ordered WS1.5Te0.5 (space group No. 26), -3.6% [100] uniaxial strain, lateral dimensions fixed
functional: PBE+D3(BJ)
remark: without LO-TO splitting
highest zone-center phonon frequency: 420 cm⁻¹

CuScO2 (copper scandium oxide) (space group No. 194), with the lattice vectors of CuGaO2
functional: r²SCAN
remark: without LO-TO splitting
highest zone-center phonon frequency: 846 cm⁻¹

Ta3SnSe6 (tantalum tin selenide) (space group No. 193)
functional: MACE-MPA-0 (machine-learned potential)
remark: without LO-TO splitting
highest zone-center phonon frequency: 241 cm⁻¹

PbSnSSe (space group No. 123)
functional: MACE-MPA-0 (machine-learned potential)
remark: without LO-TO splitting
highest zone-center phonon frequency: 101 cm⁻¹

ordered GaTe0.25Se0.25S0.5 (space group No. 156)
functional: LDA
remark: without LO-TO splitting
highest zone-center phonon frequency: 327 cm⁻¹

Hf2ZrS2Se4, 2D form, uniaxial strain of +2.25% in the sheet plane, transverse to the shortest primitive vector
functional: GGA-PBEsol
remark: without LO-TO splitting
highest zone-center phonon frequency: 297 cm⁻¹

GaBP2 (space group No. 115)
functional: GGA-PBEsol
remark: without LO-TO splitting
highest zone-center phonon frequency: 674 cm⁻¹

YScGaN3 (space group P3m1)
functional: SevenNet-l3i5 (machine-learned potential)
remark: without LO-TO splitting
highest zone-center phonon frequency: 612 cm⁻¹

elpasolite Cs2LiLaCl6, at p = 2 GPa
functional: GGA-PBE
remark: without LO-TO splitting
highest zone-center phonon frequency: 288 cm⁻¹

rhombohedral Al4C3, under biaxial strain of +4.5% in the (0001) plane
functional: GGA-PBE
remark: without LO-TO splitting
highest zone-center phonon frequency: 855 cm⁻¹
experiment: Al4C3 (R-3m): highest zone-centre phonon = 864 cm⁻¹ (the highest of six Raman-active modes, at room temperature, by Raman spectroscopy, on a powder)

Mg3PAs (space group No. 25), under biaxial strain of +3% in the (001) plane
functional: GGA-PBEsol
remark: without LO-TO splitting
highest zone-center phonon frequency: 360 cm⁻¹

CuAuSn6Bi2 (space group C2)
functional: MACE-MPA-0 (machine-learned potential)
remark: without LO-TO splitting
highest zone-center phonon frequency: 129 cm⁻¹